First-principles data

We ran DFT-r2SCAN on rhombohedral LiCr$_{2}$Ga$_{3}$O$_{8}$ (lithium chromium gallium oxide) (R3m) and found that its max. atomic spin moment m$_{s}$ is 2.920 Bohr magnetons. We ran PBE+U on IrFe7O12 (C2/m) and found that its max. atomic spin moment m$_{s}$ is 4.320 Bohr magnetons. We ran PBE+U on rutile-type CoF$_{2}$ (-4.5% biaxial strain parallel to (001)) and found that its max. atomic spin moment m$_{s}$ is 2.680 Bohr magnetons. Experiment gives unstrained CoF2 (P42/mnm) an ordered moment of 2.57 μB (for Co, at a low temperature). When tetragonal Ca$_{2}$TiRuO$_{6}$ (calcium titanium ruthenium oxide) (I4/m) is calculated with DFT-HSE06, the max. atomic spin moment m$_{s}$ is 1.178 Bohr magnetons. We ran DFT-HSE06 on tetragonal Ba$_{2}$FeNbO$_{6}$ (barium iron niobium oxide) (P4/mmm) and found that its max. atomic spin moment m$_{s}$ is 4.233 Bohr magnetons. When monoclinic NaFeHf$_{2}$F$_{11}$ (sodium iron hafnium fluoride) (C2/m) is calculated with DFT-r2SCAN, the max. atomic spin moment m$_{s}$ is 3.730 Bohr magnetons. We ran PBE+U on monoclinic MgFe$_{3}$Hg$_{3}$O$_{8}$ (magnesium iron mercury oxide) (C2/m) and found that its max. atomic spin moment m$_{s}$ is 4.220 Bohr magnetons. When CsK2NiF5 (P4/mbm) is calculated with DFT-r2SCAN, the max. atomic spin moment m$_{s}$ is 1.720 Bohr magnetons. We ran DFT-r2SCAN on FeNi7Ge4O16 (P-1) and found that its max. atomic spin moment m$_{s}$ is 3.630 Bohr magnetons. When V2Fe2Al2O9 (P2) is calculated with PBE+U, the max. atomic spin moment m$_{s}$ is 4.300 Bohr magnetons. When rhombohedral LiCr$_{3}$Zn$_{2}$O$_{8}$ (lithium chromium zinc oxide) (R-3m) is calculated with PBE+U, the max. atomic spin moment m$_{s}$ is 2.570 Bohr magnetons. We ran DFT-r2SCAN on monoclinic Ag$_{4}$Cr$_{3}$AlO$_{8}$ (silver chromium aluminum oxide) (C2/m) and found that its max. atomic spin moment m$_{s}$ is 2.870 Bohr magnetons.